Simulation summary

Cs3Ag3Sb2 (R-3m)
functional: r2SCAN+rVV10
density: 5.54 g/cm³
energy above competing phases: -13 meV/atom
cohesive energy: 2.60 eV/atom

AlLiSiO₄ (P6₄22, No. 181)
functional: r2SCAN+rVV10
volume: 12.8 Å³/atom
expt.: AlLiSiO4 (Pna21): volume 11.54 Å³/atom (diffraction)

lithium magnesium technetium nitride (LiMg₂TcN₄) (Pmn2₁, No. 31)
functional: an independent-particle absorption spectrum (r2SCAN, shifted to HSE06's gap)
birefringence at 589 nm: 0.005
refractive index at 589 nm: 2.58
computed height of the onset of absorption above the band gap: 0.09 eV

goethite (FeO(OH)) (Pnma)
functional: harmonic phonons (r2SCAN, with PBEsol+U's Born charges)
lowest optical phonon at Γ (negative if imaginary) by r2SCAN: 88 cm⁻¹
highest phonon at Γ without the LO shift by r2SCAN: 3449 cm⁻¹
lowest phonon among the waves that double the cell (negative if imaginary) by r2SCAN: 59 cm⁻¹
most imaginary phonon (negative, or 0 if there is none) by r2SCAN: 0 cm⁻¹
top of the phonon spectrum by r2SCAN: 3535 cm⁻¹
mean phonon frequency by r2SCAN: 693 cm⁻¹
expt.: highest zone-centre phonon 3082 cm⁻¹ (alpha, orthorhombic goethite, single crystal, 300 K, Raman)

KPd4P (P4/mmm)
functional: r2SCAN
magnetic moment: 0.00 μB/atom

BiInSe2I (R3m)
functional: r2SCAN with spin-orbit coupling
band gap with spin-orbit coupling in r2SCAN: 0.52 eV

beta-PbO (Pbcm)
functional: rev-vdW-DF2
magnetic moment: 0.00 μB/atom

Ra2AgBi (Fm-3m), carriers: holes
functional: PBEsol, with the gap widened to HSE06's
electronic permittivity with the gap widened to HSE06's: 24.5
static permittivity with the gap widened to HSE06's: 38.8

indium tin bromide (InSnBr₃) (R3c, No. 161)
functional: r2SCAN+rVV10
remark: without LO-TO splitting
highest zone-center phonon: 179 cm-1

CsAuSe2 (C2/c)
functional: r2SCAN+rVV10
volume: 33.1 Å³/atom

lithium aluminum fluoride (LiAlF₄) (Cmmm, No. 65)
functional: r2SCAN+rVV10
static dielectric constant: 5.8

AgLiAs₂Te₄ (P2₁/m, No. 11)
functional: r2SCAN+rVV10
volume: 28.9 Å³/atom